LaPd9Zn3 in #12 by r2SCAN meta-GGA => unscreened plasma energy of free electrons 3.84 eV, least unscreened plasma energy over polarisations 3.42 eV, plasmonic quality −ε1/ε2 at 633 nm 0.13, sunlight absorbed by an opaque piece 40 %, daylight through a 10 nm film 25 %, width of hyperbolic range 0.00 eV
Pd3CrTe8 in C2/m by r2SCAN+rVV10 => nearest neighbours (Cr–Te) 2.69 Å, nearest neighbours (Pd–Te) 2.69 Å
Ba4As2O in #64 by HSE06 hybrid DFT => calculated band gap 1.38 eV
alpha-PbO in #129 by HSE06 hybrid DFT => calculated band gap 1.89 eV; vs expt.: band gap 1.9 eV (tetragonal alpha-PbO, optical measurement)